Crystal & Space group & Case & Functional & Result & experiment \\
\hline
MgAgAsO$_4$ & No. 63 & - & PBEsol & Debye temperature from elastic wave velocities 398.5 K & - \\
TiNiGe & P-62m & - & PET-OMat-S (machine-learned potential) & bulk modulus 153 GPa & - \\
ZnSiN2 & I-42d & +0.5% biaxial strain in the (001) plane & HSE06 & calculated minimum direct band gap 4.747 eV & - \\
NaNbO$_3$ & No. 99 & - & PBEsol & median of the optical transition energies 5.401 eV & - \\
Zr$_2$Ti$_2$Ru & No. 166 & - & PBEsol & E$_f$ -0.31 eV per atom & - \\
post-perovskite MgGeO$_3$ & No. 63 & (010)-plane biaxial strain: +2% & rMS-RPBEl & average volume per atom 9.7 A^3/atom & unstrained MgGeO3 (C2/c): volume = 10.88 Å³/atom (293 K, diffraction) \\
MgRuSn$_2$O$_6$ & No. 12 & - & MACE-MPA-0 (machine-learned potential) & average volume per atom 12.1 A^3/atom & - \\
CaAgZn$_2$ & No. 160 & - & LDA & E$_f$ -0.18 eV per atom & - \\
Lu3SeS2 & P-3m1 & - & GAM & average volume per atom 21.6 A^3/atom & - \\
Zr$_2$N$_2$Te & No. 194 & (0001)-plane biaxial strain: +1% & r2SCAN & average volume per atom 17.0 A^3/atom & - \\
MgZn$_2$In$_2$Se$_6$ & No. 1 & (100)-plane biaxial strain: +2% & PBEsol & ΔE vs. the undeformed cell 4.208 meV per atom; mean in-plane stress σ$_∥$ (positive = tensile) 1.286 GPa & - \\
W$_2$IrNi & No. 123 & - & r2SCAN & D(E) averaged from about 0.2 eV below to about 0.2 eV above E$_F$ 0.802 states/eV per atom; avg. Fermi velocity v$_F$ 4.098 10⁵ m/s; shear modulus (VRH average) 145.5 GPa; E$_{Hill}$ 378.1 GPa; elastic constant C$_{11}$ 606.6 GPa; elastic constant C$_{12}$ 115.7 GPa & - \\